With HSE06 hybrid DFT, we obtain for monoclinic FeNbO4 (space group C2/m) (remark: not the ground state) a cell length a of 12.54 angstrom, a length of lattice vector b of 3.828 angstrom and a c-axis lattice parameter of 6.663 angstrom.
Calculations on Ir2Co3 (space group I4/mmm) with PBEsol+DMFT yield a calculated E_gap of 0.00 eV.
With DFT (PBEsol), we obtain for tetragonal CoPt4Zn(110) surface (space group P4/mmm) (7.7 Å film) a calculated E_gap of 0.00 eV.
With r2SCAN meta-GGA, we obtain for the neutral Li interstitial (Li_i) in hexagonal Sr3FeN3 (space group P63/m) (28-atom cell) a density of electronic states g(E) within roughly 0.4 eV on either side of the Fermi level of 0.210 states/eV per atom, a net spin magnetic moment per cell of 0.003 μ_B and a maximum site-projected spin moment of 2.237 μ_B.
With optPBE-vdW, we obtain for hexagonal Hf4AuSnN2(11-20) surface (space group P-6m2) (8.1 Å film) a density of electronic states g(E) within roughly 0.2 eV on either side of the Fermi level of 0.515 states/eV per atom.
Calculations on trigonal SrLaPt2P2(11-20) surface (space group P-3m1) (8.3 Å film) with r2SCAN meta-GGA yield a surface formation energy of 1.21 J/m^2.
With DFT (PBEsol), we obtain for Sb incorporated on the Sn sublattice (SbSn) (site 2 of 5) in monoclinic Sn5Ge8Si (space group Cm) (1 in 15) an energy of substitution of 0.48 eV.
Calculations on triclinic MoOI2Cl2 (space group P1) with DFT-LDA yield a density of electronic states g(E) within roughly 0.4 eV on either side of the Fermi level of 0.376 states/eV per atom.
With HSE06 hybrid DFT, we obtain for orthorhombic HfIn2 (space group Cmmm) (remark: doubtful: it includes the strain energy of another functional's geometry) an enthalpy of formation of -0.21 eV per atom.
Calculations on trigonal HfV8W3 (space group P3m1) with DFT (PBEsol) yield a density of electronic states g(E) within roughly 0.4 eV on either side of the Fermi level of 0.724 states/eV per atom.
With r2SCAN+rVV10, we obtain for LiCrGe2O6 (space group C2/c) a maximum site-projected spin moment of 2.509 μ_B. When LiCrGe2O6 (P21/c) is measured, the ordered moment is 2.33 μB (for Cr).
Calculations on a (110) thin film of GdCu2In (about 9 Å thick, with Lu for the outermost Gd) with DFT (PBEsol) yield a mean NN distance of 2.748 angstrom, a vertical distance between the top and bottom atoms of 7.279 angstrom and a shortest interatomic distance between a substituted site and the remainder of the film of 2.736 angstrom.
With MACE-MPA-0 (machine-learned potential), we obtain for triclinic ordered InGa0.5Al0.5O3 (space group P1) a V/N of 12.0 Å3/atom.
With r2SCAN meta-GGA, we obtain for a (11-20) thin film of KIrS2 (about 11 Å thick (on the ordered crystal's own axes), with Cs for the outermost K) a calculated smallest valence-to-conduction band gap at the same k-point of 0.658 eV.
With r2SCAN meta-GGA, we obtain for tetragonal Cr2Co(001) surface (space group I4/mmm) (11.1 Å film) a mean NN distance of 2.423 angstrom, a slab thickness between the outermost nuclei of 9.082 angstrom and a shortest nearest-neighbor distance of 2.423 angstrom.
Calculations on a neutral As vacancy (VAs) (site 3 of 3) in orthorhombic InGa5As3Sb3 (space group Pmm2) (24-atom cell, from the pure elements) with MS0 (remark: doubtful: it includes the strain energy of another functional's geometry) yield an E_form of 3.16 eV.
Calculations on MnFe (space group R-3m) with PBEsol+DMFT yield a largest screened d-shell local moment in the paramagnetic phase of 1.963 μ_B and a largest unscreened (instantaneous) d-shell local moment of 2.678 μ_B.
With LC-ωPBE, we obtain for orthorhombic Mg4N2HF (space group Imma) a calculated E_gap of 7.69 eV.
With DFT (PBEsol), we obtain for rhombohedral Pb3CdS2Se2(11-20) surface (space group R-3m) (8.3 Å film) an EA of 3.55 eV.
Calculations on trigonal Zn6TeS5 (space group P31m) with PET-OMAD-S (machine-learned potential) yield a V/N of 20.5 Å3/atom.
Calculations on a (10-11) thin film of W3Te4 (about 14 Å thick, with Se for the outermost Te) with HSE06 hybrid DFT yield an E_vac − EF of 5.02 eV.
Calculations on Ag incorporated on the Au sublattice (AgAu) (site 2 of 3) in orthorhombic YPd4Au3 (space group Pmma) (1 in 12) with r2SCAN meta-GGA yield a cell length a of 9.315 angstrom, a length of lattice vector b of 6.018 angstrom, a c-axis lattice parameter of 4.883 angstrom, an average distance from the dopant site to its 12 nearest neighbors of 2.922 angstrom and a relative change in mean atomic volume of 0.019 %.
With HLE16, we obtain for orthorhombic CsPb2Cl5(100) surface (space group Immm) (6.5 Å film) an EA of 3.60 eV.
Calculations on monoclinic Pt7Ag5(100) surface (space group P2/m) (17.8 Å film) with TM yield a density of electronic states g(E) within roughly 0.2 eV on either side of the Fermi level of 0.905 states/eV per atom.
With r2SCAN+D3(BJ)-ATM, we obtain for Sn incorporated on the Ga sublattice (SnGa) in monoclinic MgGaAlO4 (space group C2/m) (1 in 6) (remark: doubtful: the moment doesn't fit the electron count, so bands are partly filled on this k-mesh) a net spin magnetic moment per cell of 0.778 μ_B and a maximum site-projected spin moment of 0.155 μ_B.
Calculations on a (001) thin film of BaMg2Au (about 13 Å thick (on the ordered crystal's own axes), with Cd for the outermost Mg) with HSE06 hybrid DFT yield a calculated E_gap of 0.00 eV.
Calculations on Zn incorporated on the Ga sublattice (ZnGa) in tetragonal Sc4Co3Ga (space group P4/mmm) (1 in 4) with PBEsol+DMFT yield a largest screened d-shell local moment in the paramagnetic phase of 0.266 μ_B and a largest unscreened (instantaneous) d-shell local moment of 1.429 μ_B.
Calculations on rhombohedral Nb2Ta3Al (space group R-3m) with DFT (PBEsol) yield an enthalpy of formation of 0.07 eV per atom.
With MS-B86bl, we obtain for Sn incorporated on the vanadium sublattice (Sn_V) in rhombohedral LiVSe2 (space group R3m) (1 in 7) a net spin magnetic moment per cell of 11 μ_B and a maximum site-projected spin moment of 1.975 μ_B.
Calculations on orthorhombic SnO2 (space group Pnma) with r2SCAN meta-GGA yield a density of 7.144 g/cc, a mean NN distance of 2.098 angstrom, a cell length a of 7.808 angstrom, a length of lattice vector b of 3.339 angstrom, a c-axis lattice parameter of 5.376 angstrom and an average distance between Sn and its 7 nearest neighbours of 2.146 angstrom. As measured, SnO2 (cassiterite, P42/mnm) has a density of 6.95 g/cm³ (single crystal).
Calculations on Hg incorporated on the Ga sublattice (HgGa) in tetragonal Ga2S2Se (space group I41md) (1 in 12) with r2SCAN+D3(BJ) (remark: doubtful: the moment doesn't fit the electron count, so bands are partly filled on this k-mesh) yield a net spin magnetic moment per cell of 0.869 μ_B and a maximum site-projected spin moment of 0.227 μ_B.
With DFT-LDA, we obtain for Bi incorporated on the S sublattice (BiS) (site 2 of 3) in hexagonal La3CuGeS7 (space group P63) (1 in 14) a calculated widest band gap in the vicinity of the Fermi level of 0.906 eV and a calculated energy gap between occupied and unoccupied states of 0.000 eV. In the lab, undoped La3CuGeS7 (P63) shows a band gap of 2.57 eV.